Computed values

PBEsol predicts that Ni substituting for Zn (site 1 of 3) in Mg3CdZn4O8 (C2) (1 in 8) has a total magnetic moment per cell of 2.07 Bohr magnetons and a largest on-site spin moment of 1.529 Bohr magnetons.
DD-r2SCANH gives Rh substituting for V in B-V2O5 (C2/c) (12.5% Rh) a calculated energy gap between occupied and unoccupied states of 1.174 eV, a total magnetic moment per cell of 2 Bohr magnetons and a largest on-site spin moment of 0.828 Bohr magnetons.
MACE-MPA-0 (machine-learned potential) gives MgSc2O (R3m) an elastic constant C$_{44}$ of 19.43 GPa, a Poisson's ratio (Voigt–Reuss–Hill average) of 0.314, a longitudinal sound velocity v$_l$ (polycrystalline) of 6.366 km s⁻¹, a v$_t$ (polycrystal) of 3.313 km s⁻¹ and a θ$_D$ from the mean sound velocity of 427.1 K.
PBEsol gives neutral antisite Hf on the Ta sublattice ($\mathrm{Hf_{Ta}}$) in HfTa$_2$Nb$_2$C$_5$ (hafnium tantalum niobium carbide) (C2/m) (30-atom cell) a density of states within about 0.4 eV of the Fermi energy of 0.306 states/eV per atom.
PBE0 predicts that InGa$_5$P$_6$ (indium gallium phosphide) (Pm) has a calculated largest E$_g$ near the Fermi energy of 2.917 eV and a calculated energy gap between occupied and unoccupied states of 2.917 eV.
rev-vdW-DF2 gives Co$_3$NiB$_4$ (cobalt nickel boride) (Pm) a density of states within about 0.4 eV of the Fermi energy of 0.398 states/eV per atom.
HISS predicts that the (0 0 1) facet of Ti-Nb-Mo compound TiNb$_5$Mo$_6$ (Immm) (20.3 Å film) has a calculated band gap E$_g$ of 0.00 eV.
r2SCANh gives a neutral Ge vacancy (next to 1 S, 3 Se and 2 Te) in Ge5S2Se2Te (Cm) (30-atom cell) a calculated largest E$_g$ near the Fermi energy of 0.482 eV and a calculated energy gap between occupied and unoccupied states of 0.000 eV.
B1WC predicts that ordered Sc$_2$Te$_{2.5}$Se$_{0.5}$ (C2) has a calculated band gap E$_g$ of 1.23 eV.
WC gives Mg substituting for In (next to 4 Ag and 6 Au) in Au3Ag2In3 (C2/m) (1 in 9) a density of states within about 0.4 eV of the Fermi energy of 0.291 states/eV per atom.
MACE-MPA-0 (machine-learned potential) predicts that B19 VPt (Pmma) has a volume per atom of 14.3 A^3/atom. Measurements on VPt (P4/mmm) find a volume of 14.08 Å³/atom (diffraction).
MACE-MPA-0 (machine-learned potential) gives neutral antisite In on the Y sublattice ($\mathrm{In_{Y}}$) (14-fold site) in Y-Fe-In compound Y$_6$FeIn$_2$ (P$\bar{6}$2m) (27-atom cell, from the pure elements) a formation energy of -0.39 eV.